[DFT-PBEsol] Ba2Y2Ag2S2TeSe3 in Cm: E_form = -1.59 eV per atom
[DFT-r2SCAN] ScPdAu4 in #12: bulk resistivity at room temperature = 17.3 uOhm cm
[DFT-PBEsol] Cs2NaFeCl6 double perovskite in #225, +1.5% shear strain between [001] and [110]: theoretical band gap = 0.66 eV; vs experiment: unstrained Cs2NaFeCl6 (Fm-3m): band gap 2.07 eV
[AM05] TiTa2CN2 in P-3m1: E_form = -1.34 eV per atom
[DFT-HSE06] LiCa2AsO in #123: theoretical direct band gap = 1.131 eV
[HISS] SrAg2PbS4 in #121: theoretical band gap = 0.00 eV
[PET-OMAD-S (machine-learned potential)] HfSeH2 in #31, -2% uniaxial strain along [100] (remark: without LO-TO splitting): maximum zone-center phonon frequency (no LO-TO splitting) = 1447 cm-1
[DFT-r2SCAN] ordered Ga0.2Al0.8N in #87: harmonic average of the effective mass of holes over crystal directions = 0.587 m₀